{"formula": "Ga4SnS7", "sg": "Pc", "xc": "AM05", "calculated band gap E_g [eV]": 2.26, "expt.": "band gap 3.1 eV"}
{"formula": "X2-yttrium oxyorthosilicate", "sg": "C2/c, No. 15", "case": "at the r2SCAN geometry", "xc": "G0W0 from r²SCAN", "calculated band gap E_g [eV]": 7.30, "expt.": "optical gap 6.69 eV (8 K)"}
{"formula": "Ba5Ta4O15", "sg": "P-3m1", "case": "on the r2SCAN structure", "xc": "PBE0", "calculated band gap E_g [eV]": 5.30, "expt.": "band gap 3.98 eV (powder, UV-vis diffuse reflectance)"}
{"formula": "YAB (YAl3(BO3)4)", "sg": "R32", "xc": "BEEF-vdW", "calculated band gap E_g [eV]": 5.51, "expt.": "optical gap 7.29 eV (vacuum-ultraviolet transmission cutoff)"}
{"formula": "wurtzite beryllium monoxide", "case": "at the r2SCAN geometry", "xc": "QSGW", "calculated band gap E_g [eV]": 12.60, "expt.": "band gap 10.4 eV"}
{"formula": "tetragonal Ba3InS4Cl", "sg": "I4/mcm, No. 140", "xc": "HSE06+D3", "calculated band gap E_g [eV]": 3.84}
{"formula": "orthorhombic disilver chromate (Ag2CrO4)", "sg": "Pnma, No. 62", "case": "at the r2SCAN geometry", "xc": "HSE06", "calculated band gap E_g [eV]": 2.51, "expt.": "band gap 1.8 eV"}
{"formula": "monoclinic KEuSiS4", "sg": "P21, No. 4", "xc": "PBE", "calculated band gap E_g [eV]": 0.00, "expt.": "band gap 1.72 eV"}